Calculated properties

* tetragonal Ba$_8$Sr$_7$MgTi$_{16}$O$_{48}$ in I4/mmm: r2SCANh mean atomic volume 12.2 Å³/atom
* HfZr4N6 in Cmcm: PBEsol bulk elastic modulus 240 GPa
* 6H-silicon carbide in P6$_3$mc, Cd substituting for Si: r2SCAN, against HSE06's band edges position of the defect's donor level below E$_{CBM}$ 2.17 eV, acceptor level position above E$_v$ 1.20 eV, deepest defect transition level, from the nearer of the VBM and CBM 1.26 eV
* cubic La$_4$As$_3$ in I$\bar{4}$3d: r2SCAN, harmonic lowest Γ-point optical phonon frequency (r2SCAN, negative if imaginary) 61 cm⁻¹, highest Γ-point phonon frequency without LO-TO splitting (r2SCAN) 171 cm⁻¹, r2SCAN frequency of the softest cell-doubling mode (imaginary shown as negative) 47 cm⁻¹, r2SCAN imaginary soft-mode frequency (most negative value, 0 if none) 0 cm⁻¹, maximum phonon energy ħω_max (r²SCAN) 171 cm⁻¹, mean phonon wavenumber at the r²SCAN level 108 cm⁻¹
* β-Mn$_3$Al$_9$Si, double counting: fixed, kelvin: 600: r2SCAN+DMFT at 600 K with a fixed double counting, paramagnetic DMFT bandgap E$_g$ in the PM phase 0.0 eV
* orthorhombic Ni$_5$Si$_2$ in Cccm, (130) surface plane: the study of adsorption in BEEF-vdW (on RPBE's structures) BEEF-vdW error estimate for E$_{ads}$(H) 0.08 eV, BEEF-vdW error estimate for E$_{ads}$(S) 0.17 eV, BEEF-vdW ensemble uncertainty in the adsorption energy difference between H and S 0.11 eV
* Cr2TeO6 in P42/mnm, (110) surface: the study of adsorption in HSE06 (starting from r2SCAN's structures) ΔE_H* (HSE06) -2.72 eV
* ilmenite-type manganese metastannate: HSE06 mean atomic volume 12.0 Å³/atom [observed: volume 12.02 Å³/atom (diffraction)]
* triclinic Ca$_8$La$_8$Co$_7$RhNb$_8$O$_{48}$ in P1: r2SCAN+U net magnetization 0.03 μB/atom
* triclinic Li$_{10}$SiP$_2$S$_{12}$ in P1: HSE06 E$_f$ -1.11 eV/atom
* GeAsTe3 in R-3: r2SCAN+rVV10 mean atomic volume 30.1 Å³/atom
* cubic ScZr$_3$N$_4$ in Pm$\bar{3}$m, interstitial F: PBEsol interstitial fluorine binding energy -0.03 eV, lattice volume expansion due to a single fluorine interstitial 11.0 Å³, net cell magnetic moment change ΔM for one added F atom 0.00 μ_B